Simulation summary

- Ba2PtNi3 (R-3m), -2% uniaxial strain along [0001]: PET-OMat-S (machine-learned potential) cell volume per atom 19 Å3/atom
- Hf3NiO (Cmcm): HSE cell volume per atom 16 Å3/atom
- MgPd2Ga (Fm-3m): DFT-LDA cell volume per atom 14 Å3/atom
- VNiSi (Pnma), -2% equibiaxial strain in (010): PET-OMat-S (machine-learned potential) cell volume per atom 12 Å3/atom
- InGaAlTe4 (I-4): GGA-PBEsol cell volume per atom 32 Å3/atom
- Rb2LiAlH6 (Fm-3m): HSE12 cell volume per atom 13 Å3/atom
- WMn4Al (F-43m): r²SCAN (remark: doubtful) cell volume per atom 12 Å3/atom
- Cs2MgSnTe4 (I-42m): r2SCAN-L cell volume per atom 40 Å3/atom
- ScSiSe3 (R-3), +3% equibiaxial strain in (0001): HSE06+D3 cell volume per atom 26 Å3/atom
- CFN (Imm2): SevenNet-0+D3(BJ) (machine-learned potential) cell volume per atom 15 Å3/atom
- Mg2NiAl (P63/mmc), -1.5% uniaxial strain along [1-100]: HSE cell volume per atom 17 Å3/atom
- Ti2Pd2AlSb (Ama2), at p = 2.5 GPa: SG4 cell volume per atom 18 Å3/atom
- Pt3Te2 (R32), +1.5% equibiaxial strain in (11-20): GGA-PBEsol cell volume per atom 21 Å3/atom
- Si4CSn3 (Pmm2), -2% equibiaxial strain in (001): PET-MAD-S 1.6 (machine-learned potential) cell volume per atom 22 Å3/atom
- nevskite (BiSe) (P-3m1): GFN1-xTB (tight binding) cell volume per atom 27 Å3/atom [lab value: BiSe (Fm-3m): volume = 26.87 Å³/atom (diffraction)]
- Ru2CoNiAl4 (P4mm): r²SCAN cell volume per atom 12 Å3/atom
- HfS2Br2 (C2/m), +4.5% equibiaxial strain in (001): HSE06+D3 cell volume per atom 29 Å3/atom
- Rb2SnH5F (I4mm): HSE cell volume per atom 18 Å3/atom
- TiVRh (P2/c), +1.5% biaxial strain in the (001) plane: r²SCAN cell volume per atom 15 Å3/atom
- W4Pd (Fmmm): GGA-PBEsol cell volume per atom 15 Å3/atom
- Fe3Co3Ni (I4mm), +2.4% equibiaxial strain in (110): SevenNet-l3i5 (machine-learned potential) (remark: doubtful: it relaxed to a cell whose proportions differ from the given one's by over 8%) cell volume per atom 12 Å3/atom
- Cu4ZnCdGe2S2Se6 (Cm): r²SCAN cell volume per atom 22 Å3/atom
- Fe10CoPt (P-1): EAM (force field) cell volume per atom 12 Å3/atom
- ScZn3AlO6 (R3m), -0.75% equibiaxial strain in (11-20): GGA-PBEsol cell volume per atom 11 Å3/atom